Simulation summary

DFT (PBEsol) run on LaMoP3 (Ama2) finished: unit-cell edge length a = 4.255 angstrom, unit cell dimension b = 15.01 angstrom, cell parameter along the c axis = 7.296 angstrom, mass density = 4.672 g/cm^3, mean nearest-neighbour (NN) spacing = 2.443 angstrom, shortest center-to-vertex distance in the P coordination polyhedron = 2.319 angstrom
DFT (PBE) run on Ge5Si (I-4m2) finished: unit-cell edge length a = 4.039 angstrom, cell parameter along the c axis = 17.14 angstrom, mass density = 4.647 g/cm^3, mean nearest-neighbour (NN) spacing = 2.466 angstrom
DFT (PBEsol) run on Br4LaNd, nanosheet finished: unit-cell edge length a = 3.646 angstrom, unit cell dimension b = 7.337 angstrom, mean nearest-neighbour (NN) spacing = 3.101 angstrom, thickness t measured between outermost atomic centres = 3.425 angstrom, shortest center-to-vertex distance in the Br coordination polyhedron = 3.101 angstrom, distance from bromine to the furthest atom in its first coordination sphere = 3.670 angstrom
DFT (PBEsol) run on GeRuS4 (Cmmm), external pressure of 2.5 GPa finished: unit-cell edge length a = 7.541 angstrom, unit cell dimension b = 7.628 angstrom, cell parameter along the c axis = 3.667 angstrom, mass density = 4.754 g/cm^3, mean nearest-neighbour (NN) spacing = 2.323 angstrom, ⟨d_NN⟩ (Ge site, 6-fold coordination) = 2.364 angstrom
DFT (r2SCAN) run on Ge3Si (P-6m2) finished: unit-cell edge length a = 3.957 angstrom, cell parameter along the c axis = 12.98 angstrom, mass density = 4.641 g/cm^3, mean nearest-neighbour (NN) spacing = 2.409 angstrom, shortest center-to-vertex distance in the Si coordination polyhedron = 2.393 angstrom, distance from silicon to the furthest atom in its first coordination sphere = 2.415 angstrom
DFT (PBEsol) run on Al5CuNiPt2 (P3m1), external pressure of 3 GPa finished: unit-cell edge length a = 4.005 angstrom, cell parameter along the c axis = 10.21 angstrom, mass density = 7.578 g/cm^3, mean nearest-neighbour (NN) spacing = 2.442 angstrom, shortest center-to-vertex distance in the Ni coordination polyhedron = 2.364 angstrom, distance from nickel to the furthest atom in its first coordination sphere = 2.936 angstrom
DFT (PBE) run on orthorhombic tritantalum pentanitride, under biaxial strain of -1.6% in the (001) plane finished: unit-cell edge length a = 3.844 angstrom, unit cell dimension b = 10.15 angstrom, cell parameter along the c axis = 10.48 angstrom, mass density = 9.960 g/cm^3, mean nearest-neighbour (NN) spacing = 1.988 angstrom, shortest center-to-vertex distance in the N coordination polyhedron = 1.945 angstrom [experiment: Ta3N5 (Cmcm): a = 3.893, b = 10.264, c = 10.264 Å (diffraction, on the paper's own axes); unstrained Ta3N5 (Cmcm): density = 9.85 g/cm³]
DFT (PBEsol) run on Cu5EuKPd5 (Cmm2), under biaxial strain of +0.75% in the (001) plane finished: unit-cell edge length a = 5.457 angstrom, unit cell dimension b = 9.121 angstrom, cell parameter along the c axis = 8.036 angstrom, mass density = 8.642 g/cm^3, mean nearest-neighbour (NN) spacing = 2.591 angstrom, shortest center-to-vertex distance in the Eu coordination polyhedron = 3.069 angstrom
DFT (PBEsol) run on NiZr2 (I4/mcm) finished: unit-cell edge length a = 6.421 angstrom, cell parameter along the c axis = 5.150 angstrom, mass density = 7.543 g/cm^3, mean nearest-neighbour (NN) spacing = 2.676 angstrom [experiment: a = 6.509, c = 5.259 Å (303 K, powder XRD), density = 7.234 g/cm³ (single crystal, 293 K)]
DFT (PBEsol) run on CrN5Nb3Ta (R3m), external pressure of 4 GPa finished: unit-cell edge length a = 3.063 angstrom, cell parameter along the c axis = 36.74 angstrom, mass density = 9.709 g/cm^3, mean nearest-neighbour (NN) spacing = 2.131 angstrom, ⟨d_NN⟩ (Cr site, 6-fold coordination) = 2.062 angstrom
DFT (PBE) run on BiGa2P (R3m) finished: unit-cell edge length a = 4.210 angstrom, cell parameter along the c axis = 20.99 angstrom, mass density = 5.867 g/cm^3, mean nearest-neighbour (NN) spacing = 2.491 angstrom, shortest center-to-vertex distance in the Ga coordination polyhedron = 2.377 angstrom, distance from gallium to the furthest atom in its first coordination sphere = 2.798 angstrom
PBE+D3(BJ) run on TiPtSe2Te2 (P3m1), +1.5% biaxial strain in the (0001) plane finished: unit-cell edge length a = 3.837 angstrom, cell parameter along the c axis = 21.88 angstrom, mass density = 7.808 g/cm^3, mean nearest-neighbour (NN) spacing = 2.626 angstrom, shortest center-to-vertex distance in the Ti coordination polyhedron = 2.577 angstrom, distance from titanium to the furthest atom in its first coordination sphere = 2.815 angstrom